DFT results

At the PBEsol level, hexagonal tantalum mononitride (space group P6₃/mmc) shows a density of 15.20 g/cm3, a nearest-neighbor distance averaged over all atoms of 2.210 Å, a cell parameter a of 2.909 Å, a unit cell dimension c of 11.62 Å and a ⟨d_NN⟩ (Ta site, 6-fold coordination) of 2.221 Å. As measured, TaN (hexagonal) has a density of 13.7 g/cm³ (298 K).
According to PBEsol, Fe9Pt2Co (space group P4/mmm) (remark: doubtful: it includes the strain energy of another functional's geometry) has a formation enthalpy of -0.01 eV/atom.
At the PBEsol level, GaAlS3 (space group R-3) shows a softest optical mode frequency at q = 0 (negative if unstable) of 87.27 cm-1.
According to PBE, tetragonal PbSiC₂ (space group P-4m2) (remark: doubtful) has a static k value of 16.8.
According to GW (G₀W₀@PBE), tetragonal ordered Sr₀.₅Ca₀.₅F₂ (space group P4/mmm) has a calculated energy band gap of 10.05 eV.
According to vdW-DF-C09, Ga4SeTe5 (space group Cm) (on the lattice of Sb4SeTe5) (remark: doubtful) has an electronic density of states near the Fermi level (within about 0.2 eV) of 0.426 states/eV per atom.
At the PET-OMat-S (machine-learned potential) level, tetragonal LiAgSnSb₂ (space group P-4m2) shows a bulk elastic modulus of 38 GPa.
At the MACE-MPA-0 (machine-learned potential) level, PbSn3S4 (space group R-3m) shows a volume per atom of 25.6 Å³/atom.
At the PBEsol level, cubic ZnCdNi₄O₈ (space group F-43m) (ferromagnetic) shows an electronic density of states near the Fermi level (within about 0.4 eV) of 0.548 states/eV per atom, a DOS spin polarization near E_F of 71.52 % and a max. atomic spin moment m_s of 0.724 μB.
According to PBE, a 2D form of SnCdSe₂ (+3% uniaxial strain along the shortest lattice vector, other dimensions fixed) (remark: doubtful) has an electron affinity χ of 4.34 eV.
At the PBE level, trigonal In₂GaSbAs₂ (space group P3m1) (+1.6% strain applied along the [0001] axis) shows an electronic density of states near the Fermi level (within about 0.2 eV) of 0.078 states/eV per atom.
According to HSE06, trigonal ruthenium diselenide (space group P-3m1) has a calculated energy band gap of 0.00 eV. As measured, RuSe2 (Pa-3) has a band gap of 0.9 eV.
According to MACE-MPA-0 (machine-learned potential), ZrGeO4 (space group P4/nbm) (remark: without LO-TO splitting) has a highest Γ-point phonon frequency of 733 cm-1. When ZrGeO4 (I41/a) is measured, the highest zone-centre phonon is 802 cm⁻¹ (powder, Raman spectroscopy).
According to r2SCAN+D3(BJ), PbTiBr6 (space group P312) has a direction-averaged hole mass m_h (harmonic mean) of 1.456 m_e.
At the MACE-MPA-0 (machine-learned potential) level, LiBaBi (space group P-6m2) shows a formation enthalpy of -0.79 eV/atom.
At the r²SCAN level, monoclinic HfSi₅N₈ (space group Pm) shows a density of 4.495 g/cm3, a nearest-neighbor distance averaged over all atoms of 1.748 Å, a cell parameter a of 7.762 Å, a b-axis length of 2.982 Å, a unit cell dimension c of 7.807 Å and a cell angle beta (conventional cell) of 118.2 deg.
According to PBE+D3(BJ), trigonal Ga₄TeSe₂S (space group P3m1) has a conduction-band effective mass of 0.12 m_e.
According to CHGNet 0.3.0 (machine-learned potential), CuSn4 (space group Ccce) (-3% uniaxial strain along [010]) has a volume per atom of 24.6 Å³/atom.
At the PBEsol level, orthorhombic ordered Hf₀.₅Zr₀.₅Si (space group Cmmm) (remark: doubtful: it includes the strain energy of another functional's geometry) shows a formation enthalpy of -0.60 eV/atom.
At the PBE level, orthorhombic ordered Sn₀.₅Ge₀.₅Se (space group Pmc2₁) ([100] axis strained by +2%, remaining dimensions unchanged) shows a conduction-band effective mass of 0.35 m_e.
At the PBE+U level, orthorhombic CsKCrO₃ (space group Cmce) shows a net magnetization of 0.00 μ_B/atom.
According to PET-OMat-S (machine-learned potential), Ag2NiSn (space group P4/nmm) has a formation enthalpy of -0.03 eV/atom.
At the PET-OMAD-S (machine-learned potential) level, orthorhombic WPO₅ (space group Pnma) (-0.5% (001) biaxial strain) shows a ΔE vs. the undeformed cell of 0.450 meV/atom and a mean biaxial stress (tension positive) of -1.024 GPa.
According to PBE, tetragonal Ba₃TiO₅ (space group I4/mcm) (-0.5% (110) biaxial strain) has a ΔE vs. the undeformed cell of 0.422 meV/atom and a mean biaxial stress (tension positive) of -0.620 GPa.